Co9PtNi2 in P4/mmm
functional: PET-OMat-S (machine-learned potential)
G_Hill: 97.63 GPa
polycrystalline Young's modulus (Hill): 242.0 GPa
elastic modulus C11: 234.4 GPa
elastic modulus C12: 116.0 GPa
elastic modulus C13: 117.3 GPa
elastic modulus C33: 223.3 GPa

Sn3SiGe4 in R3, rhombohedral, -1% biaxial strain in the (0001) plane
functional: MACE-MPA-0 (machine-learned potential)
volume per atom: 24.9 Å³/atom

Y3In5N8 in Cmm2, orthorhombic, +2.4% biaxial strain in the (001) plane
functional: HSE06@PBE
calculated energy band gap: 1.68 eV

LiHgC12 in P6/mmm, hexagonal
functional: r²SCAN
remark: doubtful: it relaxed to a cell whose proportions differ from the given one's by over 8%
density of states within about 0.4 eV of the Fermi energy: 0.126 states/eV per atom

VSn2S6, sheet
functional: r²SCAN
calculated energy band gap: 0.00 eV

CdZnC4N4S4 in I-4, tetragonal, -1.2% uniaxial strain along [001]
functional: HSE06@PBE
calculated Eg^dir: 4.962 eV

YScGaN3 in Imm2, orthorhombic
functional: MACE-MPA-0 (machine-learned potential)
volume per atom: 12.1 Å³/atom

LaSi2TaO8 in I-4m2
functional: GGA-PBEsol
compression modulus: 194 GPa

ScN in Fm-3m, cubic, on the lattice of NbN
functional: GGA-PBEsol
compression modulus: 276 GPa
measured: ScN (Fm-3m): bulk modulus = 221 GPa (powder, synchrotron XRD in a diamond anvil cell to 53.9 GPa)

AgCu5Cl6 in P3m1, +1.5% uniaxial strain along [11-20]
functional: LDA
volume per atom: 18.6 Å³/atom

BaSrHf2O6 in Pmm2, orthorhombic, +3.6% uniaxial strain along [001]
functional: PBE0@PBE
calculated Eg^dir: 6.037 eV

CoCuAl2 in P4/mmm, tetragonal
functional: MACE-MPA-0 (machine-learned potential)
compression modulus: 161 GPa